Measurements on unstrained ZnS (P63mc) find a volume of 19.81 Å³/atom (diffraction). SevenNet-0 (machine-learned potential) predicts that wurtzite zinc sulphide (P63mc) (under biaxial strain of -1% in the (0001) plane) has a mean atomic volume of 20 Å³ per atom. DFT-PBEsol predicts that Bi4O3S3 (P2/m) (remark: doubtful) has a harmonic average of the effective mass of holes over crystal directions of 0.233 mₑ. DFT (LDA) predicts that Al3B5As8 (Cm) (under biaxial strain of -1% in the (010) plane) has an average DOS within approximately ±0.4 eV of the Fermi level of 0.110 states/eV per atom, an elastic strain energy of 2.087 meV atom⁻¹ and an average in-plane stress (tensile positive) of -2.024 GPa. PET-OMat-S (machine-learned potential) predicts that SrCaHfRuO6 (F-43m) has a mean atomic volume of 13 Å³ per atom. rev-vdW-DF2 predicts that Mo2SeTe3 (Imm2) (+2% biaxial strain in the (010) plane) has an elastic strain energy of 9.242 meV atom⁻¹ and an average in-plane stress (tensile positive) of 3.002 GPa. PET-MAD-S 1.6 (machine-learned potential) predicts that Cs4WSeO6 (P3) has a G_VRH of 7.21 GPa, a polycrystalline Young's modulus (Hill) of 19.59 GPa, a c11 of 39.45 GPa, a c12 of 19.68 GPa, a c13 of 15.99 GPa and a c33 of 29.72 GPa. Experimentally, Ta2O5 (phase not stated) has a formation enthalpy of -486 kcal/mol (298 K). DFT (LDA) gives Ta2O5 (I4/mmm) an enthalpy of formation of -3.0 eV/atom. DFT-PBEsol predicts that ordered Ta0.125Nb0.875N (Fmm2) has a cell parameter a of 5.866 angstrom, a unit cell dimension b of 11.43 angstrom, a lattice parameter c of 10.16 angstrom, a density of 9.198 g/cm^3, a mean NN distance of 2.210 angstrom and a d_min(Nb–first shell) of 2.212 angstrom.